Calculations on monoclinic Al1 Br3 Cl2 Se1 Te1 Y2 (C2, monoclinic) with DFT-r2SCAN yield a volume of 33.9 A^3/atom.
With DFT-r2SCAN, we obtain for Cu3BS4 (I-42m) an enthalpy of formation of -0.41 eV/atom.
Calculations on hexagonal Al4 Ho3 Zr2 (P63/mcm, hexagonal) with DFT-PBEsol yield a D_calc of 6.66 g/cm³ and an electronic density of states at the Fermi level N(E_F) of 1.16 per eV per atom.
Calculations on hexagonal Fe1 O9 Re1 Sr3 V1 (P63mc, hexagonal) with DFT-r2SCAN yield a maximum magnetic moment on an individual atom of 3.70 μB, a μ_0M of 0.00 T, an absolute spin polarisation at the Fermi level of 0.00 % and a FM stabilisation energy against the most favourable competing order of -14 meV per magnetic atom.
Calculations on tetragonal H1 Re4 Ti4 (P4/mmm, tetragonal) with r²SCAN, intrinsic part, bands filled at 300 K yield an unconventional spin Hall conductivity (r²SCAN, spin polarisation along the spin flow) of 37 ħ/e S/cm and a r2SCAN SHC of -232 ħ/e S/cm.
Calculations on tetragonal Cu3 Ga3 Hg2 Sn4 Te16 (P-4, tetragonal) with DFT-HSE06 yield an enthalpy of formation of -0.28 eV/atom.
Calculations on BeB2CN4 (Pmmn) with DFT-HSE06 yield a calculated E_g^dir of 3.87 eV, a D_calc of 1.88 g/cm³ and a ΔE vs. competing phases of 31 meV atom⁻¹.
With DD-r²SCANH, we obtain for monoclinic Al3 Mg1 N5 Si1 (P21, monoclinic) a calculated band gap E_g of 6.78 eV.
With DFT-PBEsol, we obtain for tetragonal C1 Mo1 N4 Ti4 (I4/mmm, tetragonal) a net magnetic moment μ of 0.00 μ_B/atom.
With ensemble Monte Carlo (on r²SCAN's valleys corrected by HSE06), we obtain for orthorhombic As1 Cd2 In1 S2 (Imm2, orthorhombic) (bands: hse06, direction: fastest, kelvin: 300, field: 100, length: 50) an electron v_d,max of 2.20 10⁷ cm/s, an E-field to attain 90% of max. electron velocity of 19 kV/cm, a threshold field E_th for peak electron velocity of 26 kV/cm, a percentage fall in electron velocity from its maximum on doubling the field of 31 %, an electron ⟨v⟩ over the first 50 nm travelled at F = 100 kV/cm of 3.98 10⁷ cm/s and an electron drift mobility in the field direction from Monte Carlo simulation of 1600 cm² V⁻¹ s⁻¹.
Calculations on tetragonal Ba1 P1 Rb1 (P4/nmm, tetragonal) with G0W0 from r²SCAN yield a G0W0-corrected r2SCAN minimum direct band gap of 1.82 eV and a ΔE_g (direct minus fundamental, G0W0 from r²SCAN) of 0.01 eV.
Calculations on orthorhombic As3 Ge1 Mn2 (Imm2, orthorhombic) with DFT-r2SCAN yield a D_calc of 4.83 g/cm³, a ΔE vs. competing phases of 144 meV atom⁻¹, a cohesive energy (E_coh) of 3.33 eV/atom and an electronic density of states at the Fermi level N(E_F) of 0.26 per eV per atom.
With r²SCAN+rVV10, we obtain for tetragonal Al4 In1 P5 (I-4, tetragonal) an enthalpy of formation of -0.65 eV/atom.
With DFT-r2SCAN, we obtain for Tl2Au4S3 (Pmmn) a volume of 24.6 A^3/atom. In the lab, Tl2Au4S3 (Pmmn) shows a volume of 23.30 Å³/atom (diffraction).
Calculations on cubic Mg4 N12 Te1 V6 (I-43m, cubic) with DFT-r2SCAN yield a D_calc of 3.26 g/cm³, a ΔE vs. competing phases of 91 meV atom⁻¹ and a cohesive energy (E_coh) of 5.10 eV/atom.
With DFT-r2SCAN, we obtain for monoclinic Ag1 Ge1 Sb1 Se3 (Cc, monoclinic) an enthalpy of formation of -0.22 eV/atom.
Calculations on monoclinic MgB2O4 (magnesium metaborate) (P21, monoclinic) with DFT-r2SCAN yield an enthalpy of formation of -2.71 eV/atom.
With G0W0 from r²SCAN (with r²SCAN's spin-orbit coupling added), we obtain for tetragonal Zn2SiO4 (zinc silicate) (I-42d, tetragonal) a calculated min. direct gap (G0W0, incl. SOC) of 5.73 eV and a smallest vertical gap minus band gap by single-shot GW including spin-orbit effects of 0.12 eV.
Calculations on BeTe (F-43m) (temperature: 300) with DFT-r2SCAN yield a c-axis lattice thermal conductivity at room temperature from the Boltzmann transport equation with r2SCAN of 77.52 W/(m·K).
With DFT-HSE06, we obtain for cubic (SF3)(BF4) (trifluorosulfonium tetrafluoroborate) (F23, cubic) a calculated band gap E_g of 7.15 eV.
With r²SCAN+U+rVV10, we obtain for MoF4 (I4/mmm) a shear modulus of 44 GPa and a modulus of elasticity in tension of 109 GPa.
Calculations on orthorhombic Be1 Mg4 O25 Si10 (Cmme, orthorhombic) with DFT-r2SCAN (remark: without LO-TO splitting) yield a maximum zone-center phonon frequency (no LO-TO splitting) of 1241 1/cm.
Calculations on NbMo3N2 (P4mm) with DFT-PBEsol yield a net magnetic moment μ of 0.00 μ_B/atom.
Calculations on monoclinic GaAl(H2S)BrCl5·H2O (P21, monoclinic) with r²SCAN+rVV10 yield a net magnetic moment μ of 0.00 μ_B/atom.